DFT results

PET-MAD-S 1.6 (machine-learned potential) run on SnGa2Ag9 in P-3m1, trigonal finished: aggregate shear-wave velocity V_S = 1.329 km s⁻¹, θ_D from the mean sound velocity = 171.6 K
LAK run on TaSi4C5 in P3m1, trigonal, point defect P_C (site 3 of 5), 1-in-20 replacement finished: DOS near E_F (about ±0.4 eV) = 0.143 states/eV per atom
PET-MAD-S 1.6 (machine-learned potential) run on VZrP in Pnma, orthorhombic finished: formation energy per atom = -1.23 eV/atom
PBEsol run on rock salt RbCl in Fm-3m, cubic, (001) surface plane, film thickness 16.3 Å finished: avg. NN distance r_NN = 3.252 angstrom, distance between the top and bottom atomic planes of the slab = 13.07 angstrom, shortest interatomic distance d_min = 3.238 angstrom
r²SCAN run on ordered LiSbSe0.5S1.5 in Pm, monoclinic finished: formation energy per atom = -0.74 eV/atom
r²SCAN run on WSTe in P-3m1, sheet, 1 layer (remark: doubtful) finished: electron affinity (EA) = 4.50 eV
r²SCAN run on CuTa3 in Pm-3m, cubic, (111) surface plane, film thickness 4.6 Å finished: electron work function = 4.58 eV
r²SCAN run on AgLi3 in P6_3/mmc, hexagonal finished: DOS near E_F (about ±0.4 eV) = 0.323 states/eV per atom
PBEsol run on chalcopyrite MgSiAs2 in I-42d, neutral Si-on-As antisite, 32-atom cell finished: calculated max. energy gap near E_F = 0.696 eV, calculated E_gap (HOMO-LUMO) = 0.078 eV [measured: undoped MgSiAs2 (I-42d): band gap = 1.83 eV]
HSE06@PBE run on WSeTe, nanosheet (remark: doubtful) finished: electron affinity (EA) = 3.60 eV
LDA run on AlIn2P2As in P3m1, trigonal, (11-20) surface plane, film thickness 4.1 Å (remark: doubtful: it includes the strain energy of another functional's geometry) finished: surface energy = 0.64 J/m2
r2SCAN+D3(BJ) run on CuI in P3m1, trigonal finished: hole effective mass (harmonic mean over directions) = 0.723 m₀ [measured: CuI (F-43m): hole mass = 1.4 m_e (from emission band temperature shift, exciton-electron collision emission)]
PBEsol run on ordered Mg0.4Zn0.6O in I-4m2, tetragonal finished: unit-cell parameter a = 3.237 angstrom, unit-cell parameter c = 22.65 angstrom
MACE-MPA-0+D3(BJ) (machine-learned potential) run on ordered MgI1.25Br0.75 in Cm, monoclinic, nanosheet, layer count 1 finished: energy of cleavage = 0.19 J/m2
LDA run on NbTa2Ge3Si3 in C2, monoclinic, (001) surface plane, film thickness 6.7 Å finished: DOS near E_F (about ±0.2 eV) = 0.792 states/eV per atom
MACE-MPA-0 (machine-learned potential) run on CoPtSi4 in R-3m finished: formation energy per atom = -0.46 eV/atom